Task: estimate the r2SCAN result for CoFe7 in #187 (remark: doubtful: the cells may be in different spin or electronic states, so their differences needn't come from the stated change).
Answer: N(E) within ~0.4 eV of EF 1.330 states/eV per atom

Task: estimate the HISS result for the point defect Cd_{Mg} in In7Mg in #225 (1/4 substitution) (remark: doubtful).
Answer: N(E) within ~0.4 eV of EF 0.456 states/eV per atom

Task: estimate the MACE-MPA-0 (machine-learned potential) result for a (110)-oriented surface of Ge3Si in #122 (11.9 Å film with H-terminated surfaces).
Answer: excess energy per unit surface area vs. the bulk and free H2 molecules 0.248 J m⁻²

Q: What does HSE06 give for the point defect H_{i} (q = 0) in BaSr3Zn2 in #12 (vs. pure elements, 36 atoms/cell) (remark: doubtful: it includes the strain energy of another functional's geometry)?
A: The E_f is -0.69 eV.

Q: What does MACE-MPA-0 (machine-learned potential) give for the point defect Co_{Ir} in IrRh in #166 (1/16 substitution)?
A: The substitutional energy is 0.15 eV.

Task: estimate the HSE06 result for a (010)-oriented surface of HgSSn in #11 (11.9 Å thick).
Answer: calculated band-gap energy 0.24 eV

Q: What does r2SCAN give for Ge substituting for Si in FeAl3Si2 in Pbcn (1 in 8)?
A: The cell parameter a is 6.049 angstrom, the b-axis length is 6.045 angstrom, the cell parameter along the c axis is 9.419 angstrom, the average nearest-neighbor distance at the 9-coordinate dopant site is 2.650 angstrom and the ΔV/V (per-atom volumes) is 0.921 %.

Q: What does LDA give for the point defect Se_{i} (q = 0) in Se5SiY5 in #2 (simulation box of 33 atoms)?
A: The N(E) within ~0.4 eV of EF is 0.256 states/eV per atom.

Task: estimate the HISS result for the (0001) surface of Ba3RhC3N3 in P63/m (5.7 Å film).
Answer: VBM depth below vacuum 1.92 eV

Q: What does LDA give for BiCsGaH in #156?
A: The G_VRH is 15.82 GPa, the aggregate Young's modulus Y (VRH) is 39.95 GPa, the single-crystal elastic constant C11 is 64.03 GPa, the single-crystal elastic constant C12 is 20.56 GPa, the single-crystal elastic constant C13 is 15.87 GPa and the single-crystal elastic constant C33 is 33.56 GPa.

Q: What does HSE06 give for a (110)-oriented surface of AlO4V in #63 (9.1 Å thick)?
A: The electron affinity χ is 6.05 eV.

Task: estimate the r2SCAN result for the point defect Mn_{La} (q = 0) in Ir3La2MnSi4 in #115 (simulation box of 30 atoms).
Answer: average outward breathing displacement of the defect's nearest neighbours -0.045 angstrom and largest displacement of a host atom 0.128 angstrom

Task: estimate the PBEsol+D3 result for CdHg4Te5 in #82.
Answer: E_f -0.12 eV per atom

Q: What does PBEsol give for As substituting for Al in Co2FeAl in Fm-3m (1 in 8)?
A: The N(E) within ~0.4 eV of EF is 0.582 states/eV per atom, the spin polarisation of the electronic states near the Fermi level is -29.29 %, the net magnetic moment of the simulation cell (spin only) is 41.02 μ_B and the largest local magnetic moment (spin contribution) is 2.776 μ_B.

Task: estimate the DD-r2SCANH result for the point defect Y_{Nb} in wolframite-type NbO4Sc (1/4 substitution).
Answer: calculated largest gap near EF 3.924 eV, calculated energy gap between occupied and unoccupied states 0.613 eV, net magnetic moment of the simulation cell (spin only) 2 μ_B and largest local magnetic moment (spin contribution) 0.422 μ_B
In experiments on NbO4Sc (P2/c), the optical gap is 4.8 eV (from a fit with excitons, not a Tauc plot, at room temperature, by diffuse reflectance, on a powder).

Task: estimate the PET-OMat-S (machine-learned potential) result for Ga2NiRhSr in #119.
Answer: volume per atom 19.1 Å3/atom

Q: What does DSH give for V substituting for Ga in chalcopyrite CuGaTe2 in I-42d (1 in 10)?
A: The calculated largest gap near EF is 1.505 eV, the calculated energy gap between occupied and unoccupied states is 1.505 eV, the net magnetic moment of the simulation cell (spin only) is 2 μ_B and the largest local magnetic moment (spin contribution) is 2.155 μ_B.
Experiment gives undoped CuGaTe2 (chalcopyrite, I-42d) a band gap of 1.23 eV.

Task: estimate the HSE06 result for CaAuBi in F-43m.
Answer: calculated band-gap energy 0.00 eV

Q: What does r2SCAN+SOC give for the point defect Zr_{Th} in Al2C3Th2 in #58 (1/8 substitution)?
A: The substitutional energy is 0.48 eV.

Task: estimate the vdW-DF-cx result for a (100)-oriented surface of MoN4Ti4 in #87 (13.2 Å thick) (remark: doubtful: it includes the strain energy of another functional's geometry).
Answer: surface energy 2.82 J m⁻²

Task: estimate the r2SCAN result for a (11-20)-oriented surface of As4Ga4InN in #160 (5.9 Å thick).
Answer: surface energy 0.74 J m⁻²

Task: estimate the HSE06 result for a (11-20)-oriented surface of CNVZr in #166 (7.7 Å thick).
Answer: calculated band-gap energy 0.00 eV

Task: estimate the r2SCAN result for a (010)-oriented surface of O4TiV in #44 (7.5 Å thick).
Answer: VBM depth below vacuum 4.91 eV

Q: What does r2SCAN give for the point defect Te_{P} in a sheet of AlLiP2S6 (1/8 substitution)?
A: The net magnetic moment of the simulation cell (spin only) is 1 μ_B and the largest local magnetic moment (spin contribution) is 0.281 μ_B.

Q: What does HSE06 give for I3Np in #176 (remark: not the ground state)?
A: The largest local magnetic moment (spin contribution) is 3.977 μ_B.

Task: estimate the PBEsol result for a (110)-oriented surface of OSeZn2 in #122 (7.2 Å thick).
Answer: electron affinity χ 4.37 eV

Q: What does LDA give for VPd5 in Cmmm?
A: The net magnetization is 0.14 Bohr magnetons per atom.

Q: What does rev-vdW-DF2 give for La substituting for Y (next to 2 Pt, 1 S and 3 Se) in Y4PtSe2S in P2/m (1 in 16)?
A: The N(E) within ~0.4 eV of EF is 0.553 states/eV per atom.

Task: estimate the r2SCAN result for a neutral Ga vacancy in MgRhGa in P31m (27-atom cell).
Answer: N(E) within ~0.4 eV of EF 0.390 states/eV per atom

Q: What does PBEsol give for the point defect S_{P} (q = 0) in CuPS in #62 (simulation box of 24 atoms)?
A: The N(E) within ~0.4 eV of EF is 0.131 states/eV per atom.

Task: estimate the r2SCAN result for a (110)-oriented surface of GaReSi in #129 (4.5 Å thick).
Answer: average distance from each atom to its closest neighbor 2.508 angstrom, height difference between the highest and lowest nuclei in the film 2.429 angstrom and minimum nearest-neighbour distance 2.447 angstrom

Q: What does r2SCAN+rVV10 give for a (100)-oriented surface of Co2Ir3Ru2 in #12 (13.0 Å thick)?
A: The electron work function is 4.84 eV.